Simulation summary

| Formula | Space group | Case | Theory | Remark | Result | experimental value |
|---|---|---|---|---|---|---|
| Fe1 S4 Ta1 | #187 | - | r²SCAN | - | DOS within ~0.2 eV of EF 0.574 states/eV per atom; electron spin polarization in an energy window around EF 3.87 %; maximum spin magnetic moment on a single atom 2.080 μ_B | - |
| zinc-blende HgSe | F-43m | +3% biaxial strain in the (001) plane | PBEsol | - | E(ε) − E(0) 5.680 meV/atom; average of the two in-plane principal stresses (tension taken as positive) 1.060 GPa | - |
| ordered CsAgBr1.5Cl1.5 | #42 | - | PET-OMAD-S (machine-learned potential) | - | frequency of the lowest Γ-point optical mode (negative values denote imaginary frequencies) 22.73 cm-1 | - |
| ordered Mg0.75Zn0.25O | #166 | at 6 GPa | PBEsol | - | hole effective mass mh* harmonically averaged over directions 1.121 m_0 | - |
| Al1 Os2 Ta1 | #225 | - | PBE | - | frequency of the lowest Γ-point optical mode (negative values denote imaginary frequencies) 159.0 cm-1 | - |
| ordered In0.25Ga0.75Te0.25Se0.75 | #156 | -2.4% biaxial strain in the (0001) plane | LDA | - | electron effective mass m* 0.09 m_0 | - |
| Al4 C1 Hf8 N3 | #164 | - | PBE | - | DOS within ~0.4 eV of EF 0.332 states/eV per atom | - |
| Cu2InAlO4 | P-3m1 | -1.5% biaxial strain in the (10-10) plane | PBEsol | doubtful | lattice strain Δd/d0 of the (10-10) planes 1.476 % | - |
| La1 O6 Sc2 Y1 | #155 | - | SevenNet-0 (machine-learned potential) | - | average volume per atom 13.2 Å3/atom | - |
| Ba2 O6 Sn1 Zr1 | #123 | P4/mmm order with 67% unlike pairs | BLYP | - | ΔE vs. Fm-3m order 7.911 meV/atom | - |
| Au1 Ga1 Sc1 Y1 | #111 | - | PET-OMAD-S (machine-learned potential) | - | heat of formation -0.72 eV/atom | - |
| Ag1 Br6 K2 W1 | #225 | - | revPBE | - | DOS within ~0.2 eV of EF 1.207 states/eV per atom | - |
| alpha-ZrNCl | #59 | - | r²SCAN | - | calculated smallest direct gap 2.265 eV | ZrNCl (R-3m): smallest direct gap 3.4 eV (at an unstated temperature, by optical absorption) |
| Ga4 In1 N6 Y1 | #156 | -0.5% biaxial strain in the (0001) plane | GLLB-SC | - | calculated band-gap energy 1.69 eV | - |
| Ba1 Bi1 Cd1 F1 | #129 | - | r²SCAN | - | average volume per atom 27.0 Å3/atom | - |
| Mo1 Si2 Ti1 | #31 | +3% shear strain between [001] and [100] | PBEsol | - | mean distance to the closest neighbouring atom 2.488 Å; minimum first-shell distance around Ti 2.536 Å; d_max from Ti to its first coordination shell 2.661 Å | - |